Task: estimate the PBEsol result for TaNbWC3 [P3m1].
Answer: formation energy -0.39 eV per atom

Task: estimate the MACE-MPA-0 (machine-learned potential) result for Bi2SbTe2S [P-3m1].
Answer: elastic constant C44 36.52 GPa, Poisson's ratio (Hill average) 0.393, longitudinal speed of sound in a polycrystal 2.946 km/s, transverse speed of sound in a polycrystal 1.239 km/s and elastic Debye temperature 134.1 K

Q: What does LDA give for α-Zr [P63/mmc]?
A: The density of states within about 0.2 eV of the Fermi level is 1.038 states/eV per atom and the mean Fermi velocity is 3.471 10⁵ m/s.

Task: estimate the PBEsol result for Pb2CdS2Se [P3m1].
Answer: formation energy -0.53 eV per atom

Q: What does GFN1-xTB (tight binding) give for ordered InP0.4As0.6 [Imm2] (biaxially strained by +0.75% in the (010) plane)?
A: The energy relative to the unstrained cell is 0.821 meV/atom and the mean in-plane stress, positive in tension is 0.641 GPa.

Q: What does PBE give for MnFe3Co2Ni2 [Fmmm]?
A: The volume is 11.7 Å³ per atom.

Q: What does PBE give for PdMnSbBi [P3m1]?
A: The magnetic moment is 0.00 μB per atom.

Q: What does GFN1-xTB (tight binding) give for Ga8P7As [Cm]?
A: The volume is 22.7 Å³ per atom.

Q: What does PBE give for ordered Hf0.5Zr0.5O2 [R-3m] (remark: doubtful: it includes the strain energy of another functional's geometry)?
A: The formation energy is -3.45 eV per atom.

Q: What does PBE give for FePtB [Fmmm]?
A: The magnetic moment is 0.85 μB per atom.

Q: What does PBE give for Si3GeN4SeO [P1]?
A: The formation energy is -0.97 eV per atom.

Q: What does rSCAN give for Fe4N [Pm-3m] (+0.5% uniaxial strain along [001]) (remark: doubtful)?
A: The volume is 10.9 Å³ per atom.
As measured, unstrained Fe4N (P-43m) has a volume of 10.89 Å³/atom (diffraction).

Q: What does PBE give for gamma-TiAl [P4/mmm]?
A: The density of states within about 0.2 eV of the Fermi level is 0.917 states/eV per atom, the mean Fermi velocity is 3.639 10⁵ m/s, the Drude plasma energy (mean over directions) is 4.790 eV, the Drude plasma energy (in the basal plane) is 4.956 eV, the Drude plasma energy (along c) is 4.441 eV and the resistivity times mean free path, ρλ (mean over directions) is 8.979 10⁻¹⁶ Ω m².

Q: What does WC give for Pb3PSb [P2] (P2 order) (remark: doubtful: it includes the strain energy of another functional's geometry)?
A: The energy relative to the Pmm2 order is 12.24 meV/atom.

Task: estimate the GFN1-xTB (tight binding) result for anatase TiO2 [I41/amd] (-1.2% uniaxial strain along [001]).
Answer: energy relative to the unstrained cell 0.322 meV/atom and uniaxial stress, positive in tension -0.806 GPa

Q: What does LDA give for L1₁-ordered CuPt (lattice fixed to that of NiPt) (remark: doubtful)?
A: The density of states within about 0.2 eV of the Fermi level is 0.405 states/eV per atom.